Calculated properties

With LDA (VWN), we obtain for MnNbPt2 [P4/mmm] a net magnetic moment of 0.48 μB per atom.
Calculations on Ni1 Pt3 [R-3m] with MGGAC (remark: doubtful) yield a net magnetic moment of 0.42 μB per atom.
With r2SCAN+rVV10, we obtain for L12 Co3Pt a net magnetic moment of 1.58 μB per atom.
With PBEsol, we obtain for Ce1 Rb1 S2 [R-3m] (uniaxial strain ∥ [1-100]: +2.4%) a net magnetic moment of 0.25 μB per atom.
Calculations on Fe2 Ga2 S5 [P-3m1] with rVV10 (remark: not the ground state) yield a net magnetic moment of 0.80 μB per atom.
Calculations on Fe2Bi2O7 [C2/m] with r²SCAN yield a net magnetic moment of 0.73 μB per atom.
Calculations on MnFe2Pt3 [P4/mmm] with HSE03 (remark: not the ground state) yield a net magnetic moment of 2.10 μB per atom.
With BEEF-vdW, we obtain for rhombohedral LaFeO3 ((0001)-plane biaxial strain: -2.4%) a net magnetic moment of 0.65 μB per atom. When unstrained LaFeO3 (orthorhombic perovskite, Pnma) is measured, the saturation moment per atom is 0.0088 μB (single crystal, in a saturating field, weak ferromagnetic moment of canted antiferromagnet, bulk).
Calculations on Al1 Au1 Fe1 Ta1 [F-43m] with mBEEF (remark: not the ground state) yield a net magnetic moment of 0.42 μB per atom.
With PBEsol, we obtain for Cu1 Ge2 Mn1 Y1 [I-4m2] (uniaxial strain ∥ [110]: -0.75%) a net magnetic moment of 0.61 μB per atom.
Calculations on S3 Te1 V1 W1 [P3m1] with HSE06+D3(BJ) yield a net magnetic moment of 0.17 μB per atom.
Calculations on La6MnZnN2 [I4/mmm] (+1.2% biaxial strain in the (110) plane) with PBEsol yield a net magnetic moment of 0.35 μB per atom.
With PBEsol, we obtain for cubic BaFeO3 [Pm-3m] a net magnetic moment of 0.70 μB per atom. Measurements on it find a saturation moment per atom of 0.7 μB (cubic perovskite, powder, in a saturating field, magnetisation).
Calculations on Cu3 Ti4 W1 [P4/mmm] (cell parameters taken from Ti4WZn3) with r²SCAN yield a net magnetic moment of 0.29 μB per atom.
Calculations on Fe1 Ni7 [Fm-3m] (cell parameters taken from FePd7) with BEEF-vdW yield a net magnetic moment of 1.01 μB per atom.
Calculations on Ba2 La1 O6 Ru1 [R-3] ((0001)-plane biaxial strain: -1.5%) with r2SCAN+rVV10 (remark: not the ground state) yield a net magnetic moment of 0.30 μB per atom.
Calculations on In2Sc5TiAg4 [I4/mmm] with HISS yield a net magnetic moment of 0.19 μB per atom.
Calculations on In1 N1 Ti1 Y2 [P4/mmm] (cell parameters taken from Y2HfInN) with r2SCAN+rVV10 yield a net magnetic moment of 0.33 μB per atom.
With PBEsol+U, we obtain for Pr1 Pt2 Sc1 Zn1 [F222] a net magnetic moment of 0.43 μB per atom.
Calculations on C2 N2 Nb1 V3 [Pmm2] with PBEsol+SOC yield a net magnetic moment of 0.03 μB per atom.
Calculations on Al2 Ga1 Mn1 [I4/mmm] with LDA+SOC yield a net magnetic moment of 0.45 μB per atom.
With PBEsol, we obtain for Ca2 Co3 Zn1 [R-3m] a net magnetic moment of 0.53 μB per atom.
With PBEsol, we obtain for Fe3Ni2 [I4/mmm] a net magnetic moment of 1.71 μB per atom. Experimentally, Fe0.6Ni0.4 (alloy, Fm-3m) has a saturation moment per atom of 1.78 μB (magnetisation).
Calculations on Cs1 F6 Os1 [R-3m] (+3.6% shear deformation between [1-100] and [11-20]) with PBEsol yield a net magnetic moment of 0.38 μB per atom.
Calculations on D019 Fe3Sn ((0001)-plane biaxial strain: -2.4%) with r²SCAN yield a net magnetic moment of 1.96 μB per atom. Measurements on Fe3Sn (P63/mmc) find a net moment of 1.7 μB/atom (at 2 K, by SQUID magnetometry, on a single crystal).
Calculations on Co2 Ir2 Ni1 [Cm] with LDA yield a net magnetic moment of 0.47 μB per atom.
Calculations on F6 Ni1 Sn1 [R-3] (uniaxial strain ∥ [0001]: -1%) with PBEsol yield a net magnetic moment of 0.25 μB per atom.
With PBEsol, we obtain for Fe2 Gd1 [Fd-3m] (remark: not the ground state) a net magnetic moment of 3.36 μB per atom. When Fe2 Gd1 (Fd-3m) is measured, the saturation moment per atom is 1.18 μB (C15 Laves phase).
Calculations on Al1 Eu1 Mg1 Zn1 [F-43m] (at 1.5 GPa) with mBEEF yield a net magnetic moment of 1.76 μB per atom.
With mBEEF, we obtain for MoF3 [R-3c] (remark: not the ground state) a net magnetic moment of 0.75 μB per atom.
With HSE06, we obtain for Fe1 Rh10 Ru1 [C2/m] (remark: not the ground state) a net magnetic moment of 0.54 μB per atom.
Calculations on Cd3 Mn2 Se1 Te4 [I-4m2] with PBEsol (remark: not the ground state) yield a net magnetic moment of 1.00 μB per atom.